Calculated properties

cesium potassium manganese fluoride Cs2KMnF6 [Fm-3m] by optB88-vdW => volume 18.4 A^3/atom
marcasite-type ruthenium diantimonide [Pnnm], geometry optimized with r2SCAN by LAK => theoretical band-gap energy 0.24 eV; vs experiment: band gap 0.3 eV (powder, 300 K, thermal activation of conductivity)
perovskite calcium stannate by rVV10 => theoretical band-gap energy 2.24 eV; vs experiment: band gap 4.4 eV (powder, diffuse reflectance)
Tl3AsSe3 (thallium arsenic selenide) [R3m] by PBE+D3 => theoretical direct band gap 0.46 eV; vs experiment: band gap 1.3 eV
m-lanthanum niobate by BLYP => theoretical band-gap energy 4.08 eV; vs experiment: band gap 4.35 eV (monoclinic fergusonite, powder, UV-vis diffuse reflectance)
Li2In2GeS6 [Cc] by vdW-DF3-opt2 => volume 22.4 A^3/atom; vs experiment: volume 22.29 Å³/atom (296 K, diffraction)
jadarite NaLiHSiB3O8 by vdW-DF3-opt2 => elastic tensor component C33 129 GPa, elastic tensor component C44 35.1 GPa, elastic tensor component C66 30.4 GPa
cubic silicon pyrophosphate [Pa-3] by MS2 => ΔH_f -2.32 eV per atom
barium ruthenium oxide Ba4Ru3O10 [Cmce] by r2SCAN+rVV10 => lattice parameter a 5.752 Å, unit cell dimension b 13.224 Å, c 13.025 Å; vs experiment: a = 5.776, b = 13.271, c = 13.083 Å (single crystal, 295 K, single-crystal X-ray diffraction, on the paper's own axes)
α-phosphorus sesquisulfide by DFT-r2SCAN => lattice parameter a 10.728 Å, unit cell dimension b 9.833 Å, c 14.334 Å; vs experiment: a = 10.456, b = 9.548, c = 13.625 Å (diffraction, on the paper's own axes)
rock-salt RbF [Fm-3m] by B3LYP => ΔH_f -2.86 eV per atom; vs experiment: formation enthalpy -133 kcal/mol (298 K)
A15 V3Ge [Pm-3n] by DFT-r2SCAN => volume 13.3 A^3/atom; vs experiment: volume 13.48 Å³/atom (diffraction)